Calculated properties

| formula | space group | system | method | average volume per atom [Å3/atom] | experiment |
|---|---|---|---|---|---|
| C₄Nb₂TiW | Cm, #8 | - | HISS+SOC | 10.8 | - |
| tantalum diphosphide | C2/m, #12 | - | PET-OMAD-S (machine-learned potential) | 15.6 | - |
| In₂LiPt | Fm-3m, #225 | - | r2SCAN+SOC | 17.4 | - |
| Sc3Tl2InS6 | C2/m | - | PET-MAD-S 1.6 (machine-learned potential) | 23.3 | - |
| Cd₃Hg₃Se₂Te₄ | Cm, #8 | - | Stillinger-Weber (force field) | 31.7 | - |
| CoO₈S₂Sr | C2/m, #12 | - | DFT (PBEsol) | 12.9 | - |
| Cu₂GeMgSe₄ | I-42m, #121 | - | HISS | 22.6 | - |
| Mg2SSe | P-4m2 | -2.4% uniaxial strain along [001] | DFT (PBEsol) | 24.2 | - |
| AlCl₇Se | P1, #1 | at 8 GPa | rVV10 | 20.8 | AlCl7Se (P1) at ambient pressure: volume = 28.02 Å³/atom (diffraction) |
| AgCuS₆Sc₂Sn₂ | Cm, #8 | - | LC-ωPBE | 21.5 | - |
| B₄Ni₃Rh₃Sc₂ | Cmmm, #65 | - | DFT (PBEsol) | 11.4 | - |
| AlGe₂LaRu₂ | P4mm, #99 | - | r2SCAN meta-GGA | 19.7 | - |
| 4H-SnS2 | P63mc | at 2 GPa | PET-OMAD-S+D3(BJ) (machine-learned potential) | 20.2 | - |
| Fr2KLaI6 | Fm-3m | - | PET-MAD-S 1.6+D3(BJ) (machine-learned potential) | 53.9 | - |
| AlMg₃N₃ | P4/mmm, #123 | - | SevenNet-0 (machine-learned potential) | 11.7 | - |
| Ba2MgF6 | I4/mmm | +1.5% biaxial strain in the (001) plane | r2SCAN meta-GGA | 15.0 | - |